Within DFT-PBEsol, Cd2ZnSe3 (space group P3m1) is found to have a theoretical smallest direct gap of 0.563 eV. When Cd2ZnSe3 (alloy, P63mc) is measured, the band gap is 1.99 eV (295 K, photoluminescence).
Within DFT-PBE, Al7Rh3MoW (space group P312, No. 149) is found to have an energy of formation of -0.37 eV per atom.
ScIrSi3 (space group I4mm) was studied in DFT-PBE, where its volume equals 16.4 Å³ per atom.
Within DFT (r2SCAN), Ti7CN6 (space group R-3m, No. 166) (uniaxial strain ∥ [1-100]: -1.2%) is found to have a density of states within about 0.4 eV of the Fermi level of 0.378 states/eV per atom, an energy relative to the unstrained cell of 2.140 meV/atom and a uniaxial stress, positive in tension of -5.939 GPa.
AlZnCuMn (space group P4mm, No. 99) (external pressure of 8 GPa) was studied in DFT-PBE, where its volume equals 12.5 Å³ per atom.
WSeTe (space group P63mc, No. 186) (uniaxial strain ∥ [11-20]: +2%) was studied in PBE+D3(BJ), where its volume equals 22.2 Å³ per atom.
Within SevenNet-0 (machine-learned potential), VTaLi2O6 (space group R3, No. 146) is found to have a volume of 10.3 Å³ per atom.
Within SCAN, NbYO4 (space group P-4m2, No. 115) (external pressure of 20 GPa) is found to have a hole mass (harmonic mean over directions) of 1.183 m_e.
Within DFT-PBEsol, Ti2PbSrO6 (space group I-42m, No. 121) ((001) biaxial strain, ε∥ = +1%, ε⊥ = 0) is found to have a mean distance to the nearest neighbour of 2.112 Å, a shortest distance from Sr to its first shell of neighbours of 2.687 Å and a longest distance from Sr to its first shell of neighbours of 2.874 Å.
dhcp Al (space group P63/mmc, No. 194) (+2.25% shear, axes [1-100] and [11-20]) was studied in EAM (force field), where its lowest optical phonon at the zone centre (negative if imaginary) equals 67.59 cm⁻¹.
SbB3N4 (space group Imm2) was studied in r2SCAN+rVV10 (remark: doubtful: it includes the strain energy of another functional's geometry), where its energy of formation equals -0.05 eV per atom.
Within DFT (r2SCAN), InAg6Si (space group P4/mmm, No. 123) (+1% (001) biaxial strain) is found to have a lattice constant a of 4.170 Å, a lattice constant c of 8.106 Å, a density of 9.308 g/cm³, a mean distance to the nearest neighbour of 2.872 Å, a shortest distance from In to its first shell of neighbours of 2.949 Å and a longest distance from In to its first shell of neighbours of 2.971 Å.
Within DFT (r2SCAN), NbMo5N6 (space group C2/m) (+3% uniaxial strain along [001], other dimensions held) is found to have a density of states within about 0.4 eV of the Fermi level of 0.441 states/eV per atom, an energy relative to the unstrained cell of 18.76 meV/atom and a uniaxial stress, positive in tension of 19.13 GPa.
A sheet of Bi2Sb2SeS3Te2 was studied in DFT-PBEsol, where its ionization potential equals 5.87 eV.
InTlSSe (space group P4/mmm, No. 123) (+2.4% (100) biaxial strain) was studied in DFT-PBE, where its lattice constant c equals 5.989 Å, its density equals 6.834 g/cm³, its mean distance to the nearest neighbour equals 2.956 Å, its shortest distance from Se to its first shell of neighbours equals 2.956 Å, its longest distance from Se to its first shell of neighbours equals 2.994 Å and its strain normal to the (100) plane equals -2.429 %.
Within DFT (r2SCAN), AlScYN3 (space group Imm2, No. 44) (+3.6% strain along the [001] axis, no transverse cell relaxation) is found to have a hole mass (harmonic mean over directions) of 0.402 m_e, an energy relative to the unstrained cell of 18.26 meV/atom and a uniaxial stress, positive in tension of 13.73 GPa.
MoSSe (space group P-6m2, No. 187) (+1.5% (0001) biaxial strain) was studied in PBE+D3(BJ), where its lattice constant a equals 3.257 Å, its lattice constant c equals 12.32 Å, its density equals 6.073 g/cm³, its mean distance to the nearest neighbour equals 2.474 Å, its shortest distance from Mo to its first shell of neighbours equals 2.425 Å and its longest distance from Mo to its first shell of neighbours equals 2.522 Å.
Within DFT-PBEsol, ordered Sc0.5Al0.5N (space group R-3m, No. 166) (remark: doubtful: it includes the strain energy of another functional's geometry) is found to have an energy of formation of -1.66 eV per atom.
SnCoRu2 (space group Fm-3m, No. 225) was studied in DFT-PBE, where its density of states within about 0.4 eV of the Fermi level equals 1.332 states/eV per atom, its spin polarisation near the Fermi level equals -21.73 % and its largest spin moment on one atom equals 1.837 μB.
Al16NiCo6Sc6 (space group Fm-3m, No. 225) was studied in DFT-PBE, where its volume equals 15.2 Å³ per atom.
ZnInSiN3 (space group Cc, No. 9) (+2.4% (001) biaxial strain) was studied in DFT-PBEsol, where its energy relative to the unstrained cell equals 14.10 meV/atom and its mean in-plane stress, positive in tension equals 7.809 GPa.
Within MACE-MPA-0 (machine-learned potential), CoFe7 (space group C2/m, No. 12) (uniaxial strain ∥ [001]: -1.5%) is found to have an energy relative to the unstrained cell of 2.814 meV/atom and a uniaxial stress, positive in tension of -5.122 GPa.
Zn2CoO3 (space group Cmc21, No. 36) (nonmagnetic calculation) was studied in DFT-PBE, where its lattice constant a equals 3.251 Å, its lattice constant b equals 16.46 Å, its lattice constant c equals 5.185 Å, its density equals 5.689 g/cm³ and its mean distance to the nearest neighbour equals 1.948 Å.
Within DFT (r2SCAN), Y3TiO6 (space group P-62m) is found to have an energy of formation of -3.48 eV per atom.
Within PET-OMAD-S+D3(BJ) (machine-learned potential), monoclinic InSe (space group C2/m) is found to have a volume of 23.8 Å³ per atom.
Al6Cu2NiMn3 (space group P2/m, No. 10) (external pressure of 4.5 GPa) was studied in DFT-PBE, where its lattice constant a equals 7.076 Å, its lattice constant b equals 2.777 Å, its lattice constant c equals 8.346 Å, its density equals 5.643 g/cm³ and its mean distance to the nearest neighbour equals 2.529 Å.
Within PET-OMat-S (machine-learned potential), rutile ZnF2 (space group P42/mnm) (+3% uniaxial strain along [001]) is found to have an energy relative to the unstrained cell of 3.777 meV/atom and a uniaxial stress, positive in tension of 3.189 GPa.
ScInSe3 (space group P63/mmc, No. 194) was studied in DFT (r2SCAN) (remark: doubtful: it includes the strain energy of another functional's geometry), where its energy of formation equals -1.16 eV per atom.
Within PET-MAD-S 1.6 (machine-learned potential), ScY (space group P-6m2, No. 187) (-1.2% (0001) biaxial strain) (remark: without LO-TO splitting) is found to have a top optical phonon of 162 cm⁻¹.
Within HSE06@PBE, CdPbS2 (space group P3m1, No. 156) is found to have a theoretical band gap of 1.84 eV.
HfCoNi2Si4 (space group Pm) (+1.6% uniaxial strain along [100]) was studied in DFT-PBE, where its lattice constant a equals 5.095 Å, its lattice constant b equals 3.390 Å, its lattice constant c equals 6.647 Å, its density equals 7.018 g/cm³, its mean distance to the nearest neighbour equals 2.352 Å and its shortest distance from Hf to its first shell of neighbours equals 2.728 Å.
plattnerite (PbO2) (uniaxial strain ∥ [110]: +1.6%) was studied in DFT (LDA), where its volume equals 13.9 Å³ per atom. Measurements on unstrained PbO2 (P42/mnm) find a volume of 13.88 Å³/atom (diffraction).